Simulation summary

- orthorhombic CaPtCuZn₄ (space group Cmmm): DFT-r2SCAN formation energy -0.43 eV atom⁻¹
- elpasolite Cs₂NaGdCl₆: r2SCAN+U, at the ground state's structure estimated EC − E_5d(Ce³⁺) 0.95 eV
- B1 LaSb: DFT-r2SCAN formation energy -1.53 eV atom⁻¹; vs experimental value: formation enthalpy = -261.1 kJ/mol, or -1.353 eV/atom (300 K, direct-reaction isoperibol calorimetry)
- tetragonal Cu₂ZnGeTe₄ (space group I-4): r2SCAN+rVV10 atomic volume 26.8 A^3/atom
- SrPd2In (space group P63/mmc), (11-24) surface: DFT-r2SCAN surface energy per unit area 0.91 J m⁻²
- Sr2Ga2O5 (space group Pbca), interstitial Ga: the study of a defect (r2SCAN, against HSE06's band edges) defect formation enthalpy at mid-gap EF under the growth conditions most favourable to the defect 0.97 eV, interstitial E_f at EF = Eg/2 (elemental chemical potential) 0.92 eV
- trigonal Y₃AsS₂ (space group P-3m1), (01-12) surface plane: DFT-r2SCAN (remark: on (01−12), with the saddle 0.04 eV below the gas) activation barrier Ea for dissociative adsorption of H₂O(g) calculated with the r2SCAN functional 0.00 eV
- cubic CaIn (space group Pm-3m), (211) surface plane: r2SCAN+rVV10 surface energy per unit area 0.87 J m⁻²